Bi8Se9 in R-3m by r2SCAN+rVV10 → volume per atom 29.8 Å^3/atom
chalcopyrite BeGeN₂(111) surface by DFT-r2SCAN (remark: may be polar) → surface energy per unit area 2.88 J m-2
B1 C2 Sc2 in I4/mmm by DFT-r2SCAN → shear modulus of elasticity 78 GPa, E-modulus 198 GPa
Mg3 S4 Zn1 in I-42m by DFT-r2SCAN → calculated electronic band gap 3.72 eV
K3 Na1 O8 W2 in C2/c by DFT-HSE06 → volume per atom 17.8 Å^3/atom; vs expt.: volume 17.39 Å³/atom (293 K, diffraction)
Al12 Mg16 Ti1 in I-43m, no spin by DFT-r2SCAN → volume per atom 19.3 Å^3/atom
Ba1 La1 Si2 in Cmcm by DFT-r2SCAN → formation energy -0.69 eV atom⁻¹
Ca2 O8 Sn3 in C2/m, no spin by r2SCAN+rVV10 → shear modulus of elasticity 51.7 GPa, E-modulus 136 GPa
HfMnGe in Pnma by DFT-r2SCAN → daylight transmittance at a film thickness of 10 nm 24 %, −Re(ε)/Im(ε) at a wavelength of 633 nm 0.00, power reflection coefficient at 633 nm 50 %, difference in %R between polarizations (λ = 633 nm) 8 points, imaginary part of the interband dielectric function averaged over 800–2500 nm 32.9, average C_abs/V of a small sphere in water (λ = 700–1350 nm) 4.7 μm² per μm³
Pt1 Sc1 Sn1 in P-62c by DFT-PBEsol → magnetization M 0.00 μB/atom
La2 S5 Sb1 in Pbam by DFT-HSE06 → volume per atom 22.8 Å^3/atom
Ho2 Ni2 Sn1 in P4/mbm by DFT-r2SCAN → current spin polarization P (majority minus minority) 0.00 %, minimum plasma energy ħω_p over all directions 3.33 eV, largest plasma energy ħω_p along any direction 5.30 eV, resistivity scaling figure of merit ρ_0 × λ 15.1 10⁻¹⁶ Ω m², ρ_0λ along the optimal transport axis 10.1 10⁻¹⁶ Ω m², worst-axis ρλ product 20.2 10⁻¹⁶ Ω m²
ScRhSi2 in Pnma, (011) surface by DFT-r2SCAN → work function 3.29 eV
delafossite AgAlO₂ in R-3m by DFT-r2SCAN → BTE-calculated LTC along the a axis at room temperature using r2SCAN 46.29 W/(m·K), b-axis lattice thermal conductivity at room temperature from the Boltzmann transport equation with r2SCAN 46.29 W/(m·K), lattice thermal conductivity along [001] at room temperature obtained by solving the BTE with r2SCAN force constants 37.76 W/(m·K), phonon mean-free-path at a normalised accumulated thermal conductivity of 0.5 at room temperature (Peierls–Boltzmann equation, r²SCAN) 48.3 nm, average LTC at room temperature excluding isotope scattering, from r2SCAN Boltzmann transport calculations 43.94 W/(m·K), r2SCAN BTE 4ph share of heat-carrying phonon scattering at room temperature 12.3 %
C1 F1 La1 N2 in Cmcm by DFT-r2SCAN → BTE-calculated LTC along the a axis at room temperature using r2SCAN 3.01 W/(m·K), b-axis lattice thermal conductivity at room temperature from the Boltzmann transport equation with r2SCAN 2.73 W/(m·K), lattice thermal conductivity along [001] at room temperature obtained by solving the BTE with r2SCAN force constants 3.21 W/(m·K), phonon mean-free-path at a normalised accumulated thermal conductivity of 0.5 at room temperature (Peierls–Boltzmann equation, r²SCAN) 13.0 nm, average LTC at room temperature excluding isotope scattering, from r2SCAN Boltzmann transport calculations 2.99 W/(m·K), r2SCAN BTE 4ph share of heat-carrying phonon scattering at room temperature 10.9 %
Ba2 Mo1 O6 Zn1 in Fm-3m by r2SCAN+rVV10 → magnetization M 0.00 μB/atom